Calculated properties

cesium bromide (space group Pm-3m), in the unit cell of TlBr by PET-MAD-S 1.6 (machine-learned potential) → longitudinal sound velocity v_l (polycrystalline) 3.542 km s⁻¹, aggregate shear-wave velocity V_S 1.903 km s⁻¹, Θ_D (elastic) 198.8 K [experimental value: unstrained CsBr (CsCl structure, Pm-3m): Debye temperature = 136.6 K (300 K, from elastic constants, Hill average of single-crystal constants); unstrained CsBr (CsCl type, Pm-3m): longitudinal speed of sound = 2.478 km/s (single crystal, 298 K, Hill average of single-crystal constants, ultrasonic pulse), transverse speed of sound = 1.408 km/s (single crystal, 298 K, Hill average of single-crystal constants, ultrasonic pulse)]
ordered Cd0.5Zn0.5S0.5Se0.5 (space group P3m1), +3.6% strain applied along the [0001] axis by DFT (PBEsol) → m_e* 0.08 m_0
La2MnFeO6 (space group R-3) by DFT (PBEsol) (remark: not the ground state) → average DOS within approximately ±0.2 eV of the Fermi level 0.314 states/eV per atom, degree of spin polarisation around E_F -99.86 %, maximum site-projected spin moment 3.578 Bohr magnetons
BiSbSeTe2 (space group R3m) by PET-MAD-S 1.6+D3(BJ) (machine-learned potential) (remark: without LO-TO splitting) → highest-frequency Γ mode without LO–TO splitting 175 1/cm
ordered Zr1.5Ti1.5C2 (space group P3m1) by optB88-vdW (remark: doubtful: it includes the strain energy of another functional's geometry) → formation energy per atom -0.77 eV/atom
Co3Nb3Ge2Si (space group P-6) by DFT (PBE) (remark: doubtful: it includes the strain energy of another functional's geometry) → formation energy per atom -0.43 eV/atom
InGa2AlO6 (space group R3) by revPBE → calculated band gap 2.30 eV
BaAlBO3F2 (space group P-62c) by DFT (PBEsol) → unit-cell edge length a 4.873 Å, unit cell dimension c 9.275 Å, volumetric mass density 4.546 g/cc, ⟨d_NN⟩ 1.732 Å [experimental value: a = 4.888, c = 9.403 Å (single crystal, 296 K, single-crystal X-ray diffraction)]
strontium magnesium tungstate (space group I4/m), -2.4% equibiaxial strain in (001) by DFT (PBE) → mean atomic volume 12.4 Å³ per atom
Sn3Si5 (space group P3m1) by GFN1-xTB (tight binding) (remark: without LO-TO splitting) → highest-frequency Γ mode without LO–TO splitting 444 1/cm
HfFeLa2S6 (space group Fm-3m) by DFT (PBEsol) (remark: without LO-TO splitting) → highest-frequency Γ mode without LO–TO splitting 497 1/cm
Cu2ZnSnSe4 (space group I-42m), -1.6% biaxial strain in the (110) plane by DFT (PBEsol) → mean atomic volume 22.3 Å³ per atom [experimental value: unstrained Cu2ZnSnSe4 (I-42m): volume = 22.93 Å³/atom (diffraction)]
VMoTe2Se2 (space group P3m1) by DFT (PBEsol) → average DOS within approximately ±0.2 eV of the Fermi level 0.299 states/eV per atom, degree of spin polarisation around E_F -31.30 %, maximum site-projected spin moment 0.686 Bohr magnetons
SbB7N8 (space group P-6m2) by PBE+D3(BJ) → volumetric mass density 3.001 g/cc, ⟨d_NN⟩ 1.607 Å, unit-cell edge length a 2.783 Å, unit cell dimension c 25.53 Å, ⟨d⟩ from the Sb site to its 3 NNs 1.607 Å
ordered Hf0.75Zr0.25N (space group Imm2) by r2SCAN meta-GGA → unit-cell edge length a 3.147 Å, lattice parameter b 10.86 Å, unit cell dimension c 5.452 Å, volumetric mass density 12.17 g/cc, ⟨d_NN⟩ 2.256 Å, minimum first-shell distance around Hf 2.249 Å
ferroelectric lithium tantalate (space group R3c), -2.4% equibiaxial strain in (11-20) by vdW-DF-cx → m_e* 0.85 m_0
Fe2RuTiO6 (space group R3) by PET-OMat-S (machine-learned potential) → elastic constant C44 80.53 GPa, Poisson's ratio (Voigt–Reuss–Hill average) 0.347, longitudinal sound velocity v_l (polycrystalline) 7.034 km s⁻¹, aggregate shear-wave velocity V_S 3.406 km s⁻¹, Θ_D (elastic) 516.9 K
PbCd (space group P-6m2) by revTPSS → average DOS within approximately ±0.2 eV of the Fermi level 0.451 states/eV per atom
ordered Mg0.5Zn0.5Br2, 2D sheet, in the unit cell of MgCdBr4 by HSE03 → electron affinity (EA) 3.38 eV
HfSi3C4 (space group R3m) by GFN1-xTB (tight binding) (remark: doubtful: the cell is unstable against strain in DFT) → Voigt–Reuss–Hill shear modulus 46.86 GPa, Young's modulus (Voigt–Reuss–Hill average) 128.4 GPa, elastic constant C11 314.8 GPa, elastic constant C12 103.4 GPa, elastic constant C13 80.22 GPa, elastic constant C33 318.4 GPa
In3Cu3Ag4 (space group Amm2), pressurized to 10 GPa by DFT (PBEsol) → unit-cell edge length a 4.562 Å, lattice parameter b 2.848 Å, unit cell dimension c 23.89 Å, volumetric mass density 10.35 g/cc, ⟨d_NN⟩ 2.693 Å, minimum first-shell distance around In 2.627 Å
PdAuPb4 (space group I422) by PET-MAD-S 1.6 (machine-learned potential) → mean atomic volume 24.9 Å³ per atom
NiIn3 (space group P63/mmc) by PET-OMat-S (machine-learned potential) (remark: doubtful: it relaxed to a cell whose proportions differ from the given one's by over 8%) → lowest optical phonon frequency at Γ (imaginary shown as negative) 33.36 1/cm
Zn5V4 (space group I4/mmm), +1.6% equibiaxial strain in (001) by DFT-LDA → average DOS within approximately ±0.2 eV of the Fermi level 0.599 states/eV per atom, strain energy per atom 3.017 meV atom⁻¹, mean in-plane stress σ_∥ (positive = tensile) 2.909 GPa
wurtzite ZnTe (space group P63mc) by PET-OMat-S (machine-learned potential) → elastic constant C44 17.46 GPa, Poisson's ratio (Voigt–Reuss–Hill average) 0.280, longitudinal sound velocity v_l (polycrystalline) 3.558 km s⁻¹, aggregate shear-wave velocity V_S 1.966 km s⁻¹, Θ_D (elastic) 210.9 K [experimental value: ZnTe (F-43m): Poisson's ratio = 0.3, longitudinal speed of sound = 3.8 km/s (298 K), Debye temperature = 223 K]
KMgBi (space group P4/nmm), +1.5% shear strain between [100] and [001] by DFT (PBE) → strain energy per atom 0.233 meV atom⁻¹, shear stress 0.147 GPa
tin telluride, 2D sheet, +1.5% in-plane uniaxial strain perpendicular to the shortest lattice vector, other dimensions fixed by DFT (PBE) (remark: doubtful: the k-points may have missed a band edge, or a crossing of bands) → electron affinity (EA) 3.50 eV
silicon carbide (space group P-6m2), +2% strain applied along the [1-100] axis by DFT (PBEsol) → m_e* 0.39 m_0 [experimental value: unstrained SiC (α, wurtzite, P63mc): electron mass = 0.6 m_e]
HfTiV2O8 (space group P2) by PET-OMat-S (machine-learned potential) → mean atomic volume 12.2 Å³ per atom
clausthalite (lead selenide) by DFT (PBEsol) → Poisson's ratio (Voigt–Reuss–Hill average) 0.263, longitudinal sound velocity v_l (polycrystalline) 3.352 km s⁻¹, aggregate shear-wave velocity V_S 1.899 km s⁻¹, Θ_D (elastic) 206.1 K [experimental value: Poisson's ratio = 0.28, longitudinal speed of sound = 3200 m/s (300 K, ultrasonic pulse-echo), transverse speed of sound = 1750 m/s (300 K, ultrasonic pulse-echo), Debye temperature = 153 K (rock salt, ceramic, calorimetric, low-temperature heat capacity)]
Rb2Pd3S4 (space group Fddd) by LAK → calculated E_g (direct) 1.706 eV
HfRh3 (space group Pm-3m), at 8 GPa by PET-MAD-S 1.6 (machine-learned potential) → mean atomic volume 14.5 Å³ per atom [experimental value: HfRh3 (Pm-3m) at ambient pressure: volume = 14.96 Å³/atom (diffraction)]